crystal, space group, system, functional, remark, result, experiment
hexagonal V₂GeN, P6₃/mmc, -, HSE06, -, formation energy -0.76 eV/atom, -
trigonal Hf₃Pt₂SSe₉, P3m1, -, vdW-DF2, -, hole mass (harmonic mean over directions) 1.149 m_e, -
hexagonal rubidium monosilicide, P-62m, -, r2SCAN, -, lowest optical phonon at the zone centre (negative if imaginary) 15.29 cm⁻¹; mean electronic relative permittivity 3.958; long-wavelength refractive index (mean over directions) 1.990, -
tetragonal BCl, P4₂/nmc, under an applied pressure of 1.5 GPa, LDA, -, volume 17.3 Å³/atom, BCl (P42/nmc) at ambient pressure: volume = 22.29 Å³/atom (diffraction)
tetragonal CaMgZn₂In, I-4m2, -, PET-MAD-S 1.6 (machine-learned potential), -, bulk modulus 51 GPa, -
rhombohedral Bi₆WO₁₂, R-3, "+4.5% shear, axes [1-100] and [11-20]", r2SCAN, -, static dielectric constant 51.8, -
MgCdZnTe2Se, C2, -, AM05, -, formation energy -0.60 eV/atom, -
trigonal Al₆N₅P, P31m, under biaxial strain of +2.4% in the (0001) plane, r2SCAN, -, strain normal to the (0001) plane -1.328 %, -
LiTaRuSn, F-43m, -, r2SCAN, -, hole mass (harmonic mean over directions) 0.598 m_e, -
trigonal ordered Ga₀.₇₅Al₀.₂₅As₀.₂₅Sb₀.₇₅, P3m1, -, r²SCAN+SOC, -, volume 27.5 Å³/atom, -
BaZnO2, Cmcm, "+2% biaxial strain in the (010) plane, other dimensions held", DD-r²SCANH, -, calculated smallest direct gap 4.732 eV, -
orthorhombic WPdCu, Cmcm, -, PET-OMat-S (machine-learned potential), without LO-TO splitting, highest zone-center phonon frequency 228 cm-1, -
orthorhombic InGa₂P₃, Cmc2₁, under biaxial strain of +1.2% in the (100) plane, PET-MAD-S 1.6 (machine-learned potential), -, volume 22.3 Å³/atom, -
tetragonal potassium metaborate, I-42d, -, MACE-MPA-0 (machine-learned potential), -, volume 10.3 Å³/atom, KBO2 (R-3c): volume = 14.37 Å³/atom (diffraction)
orthorhombic ZrTiN₂O, Fmm2, -, LDA, -, volume 15.4 Å³/atom, -
Y2SSeH2, P-3m1, -, r2SCAN, -, mean electron effective mass 0.32 m_e, -
MgZn3Se2Te2, P3m1, "-3.6% biaxial strain in the (0001) plane, other dimensions held", evGW@r²SCAN, -, calculated smallest direct gap 2.385 eV, -
orthorhombic Ti₅Ir, Cmmm, -, HSE06, -, lowest optical phonon at the zone centre (negative if imaginary) 86.01 cm⁻¹, -
orthorhombic Zr₂TiGeO₈, Imm2, -, rigid-ion Morse (force field), -, volume 11.4 Å³/atom, -
tetragonal TaNbCu₃Al₃, P4mm, under biaxial strain of +1.5% in the (001) plane, HSE06, -, calculated band gap 0.00 eV, -
tetragonal Ca₂Se₃, I4₁md, -, HSE06, -, volume 24.9 Å³/atom, -
triclinic barium bismuth oxide, P-1, -, r2SCAN, -, formation energy -1.99 eV/atom, -
LiCuIn2Te4, I-42m, -, PBEsol, -, lowest optical phonon at the zone centre (negative if imaginary) 42.78 cm⁻¹, -
SnTe, Pnma, -, rVV10, -, lowest optical phonon at the zone centre (negative if imaginary) 14.06 cm⁻¹, -